Computed values

PbBr2 (Pnma), +1% uniaxial strain along [100] by optB88-vdW → theoretical band gap E_g 2.5 eV
Ge₃O₈Sn₅ (P4mm, No. 99), P4mm ordering, 50% unlike pairs by rVV10 → conduction-band effective mass 0.30 mₑ
ClCu₄N (P4̄3m, No. 215) by PBEsol → heat of formation 0.3 eV per atom
CoNi₃Sn₄ (R3, No. 146) by LDA → DOS at the Fermi level 0.589 states/eV per atom
C₆Hf₃NbTi₂ (C2/m, No. 12), (001) plane strained biaxially by -0.5% by PET-MAD-S 1.6 (machine-learned potential) → elastic strain energy 0.937 meV per atom, ⟨σ_∥⟩ (tension positive) -2.595 GPa
CaCoO₄Si (Pnma, No. 62) by PBE+U → magnetic moment 0.4 Bohr magnetons per atom
Ta3Nb4N7 (C2/m) by PBEsol → cell parameter a 13.39 Å, cell parameter along the b axis 3.091 Å, cell parameter along the c axis 7.678 Å, theoretical density 11.42 g cm⁻³, mean nearest-neighbour (NN) spacing 2.164 Å, cell angle beta (conventional cell) 112.1 degrees
CdTe, uniaxial strain ε = -0.5% along [111] by PBE+D3(BJ) → elastic strain energy 0.124 meV per atom, uniaxial normal stress (compression negative) -0.230 GPa
matlockite-type BrFSr, uniaxial strain ε = -1% along [110] by PBEsol → conduction-band effective mass 0.32 mₑ
HfS₄Zr (P3̄m1, No. 164), at 4 GPa by PBE0@PBE → theoretical smallest valence-to-conduction band gap at the same k-point 2.909 eV
3C-CSi (F4̄3m, No. 216), (001) plane strained biaxially by -1% by EDIP (force field) → lowest optical-branch frequency at the BZ center (negative for an imaginary mode) 1077 cm-1
Li2SnPbI6 (P4/mmm) by PBE → orientationally averaged effective hole mass (harmonic average) 0.054 mₑ
Co₃GeNiSi (Pm, No. 6), (010) plane strained biaxially by +3% by PET-OMat-S (machine-learned potential) → elastic strain energy 15.51 meV per atom, ⟨σ_∥⟩ (tension positive) 7.089 GPa
AuCeSn (P6₃mc, No. 186), uniaxial strain ε = -1% along [0001] by PBEsol → near-E_F spin polarization 92.28 %, largest atomic spin magnetic moment 0.854 Bohr magnetons, elastic strain energy 0.395 meV per atom, uniaxial normal stress (compression negative) -0.599 GPa
LiAgTa2O6 (R3) by SevenNet-l3i5 (machine-learned potential) → lowest optical-branch frequency at the BZ center (negative for an imaginary mode) 70.63 cm-1
AlAsIn₄Sb₄ (R3m, No. 160) by PET-OMAD-S (machine-learned potential) → volume per atom 32 Å³/atom
Sr2BiTaO6 (R-3) by PBEsol → orientationally averaged effective hole mass (harmonic average) 0.483 mₑ
hcp Fe by PET-OMAD-S (machine-learned potential) → volume per atom 10 Å³/atom; vs measured: Fe (Im-3m): volume 11.78 Å³/atom (diffraction)
PbZnSeTe (R3m) by r2SCAN (remark: without LO-TO splitting) → highest-frequency Γ mode without LO–TO splitting 183 cm-1
rhombohedral Bi (R-3m), at 6 GPa by PBE → intraband plasma frequency ω_p (E ∥ c) 2.146 eV
Cd₃SeTe₂ (Imm2, No. 44) by LDA → G_Hill 15.61 GPa, Young's modulus E in the Hill approximation 42.28 GPa, ν_VRH 0.354, longitudinal sound velocity v_l (polycrystalline) 3.423 km/s, transverse sound velocity v_t of the polycrystalline aggregate 1.625 km/s
CHf₃Mo₃N₅ (P3m1, No. 156), lattice fixed to that of Ti₃Mo₃CN₅ by AM05 → DOS within ~0.4 eV of E_F 0.388 states/eV per atom
WC-type NbN (P-6m2), -2.4% biaxial strain in the (0001) plane, other dimensions held by PBE (remark: without LO-TO splitting) → highest-frequency Γ mode without LO–TO splitting 564 cm-1
AlNb (P6̄m2, No. 187) by PBE → lowest optical-branch frequency at the BZ center (negative for an imaginary mode) 172.5 cm-1
calcite-type InBO3 (R-3c), -1.5% biaxial strain in the (10-10) plane by PBEsol → orientationally averaged effective hole mass (harmonic average) 1.452 mₑ, elastic strain energy 4.034 meV per atom, ⟨σ_∥⟩ (tension positive) -3.954 GPa
Ca₂H₃O₆P (P6̄2m, No. 189), uniaxial strain ε = +2.4% along [0001] by PBEsol → theoretical band gap E_g 1.4 eV
LaO₄Ta (P4̄m2, No. 115) by r2SCAN → volume per atom 13 Å³/atom; vs measured: LaO4Ta (Cmc21): volume 13.70 Å³/atom (diffraction)
N₃NbTaZr (Imm2, No. 44), (001) plane strained biaxially by -1.2% by LDA → DOS within ~0.2 eV of E_F 0.363 states/eV per atom, elastic strain energy 6.064 meV per atom, ⟨σ_∥⟩ (tension positive) -7.497 GPa
Al₂GaInO₆ (Cm, No. 8), uniaxial [001] strain of +1.5%, laterally clamped by LDA (remark: doubtful) → orientationally averaged effective hole mass (harmonic average) 1.101 mₑ
Al₂Cu₆GaIn₃O₁₂ (P3̄1m, No. 162), (0001) plane strained biaxially by +2% by PBE (remark: doubtful) → ⟨σ_∥⟩ (tension positive) 3.975 GPa
Sc₂Se₂Te, sheet by PBEsol → conduction-band effective mass 0.64 mₑ
AuCu₂Ni₆Sn₃ (P3̄m1, No. 164), (0001) biaxial strain, ε_∥ = +2%, ε_⊥ = 0 by PBEsol → DOS within ~0.4 eV of E_F 0.567 states/eV per atom, elastic strain energy 12.62 meV per atom, ⟨σ_∥⟩ (tension positive) 7.244 GPa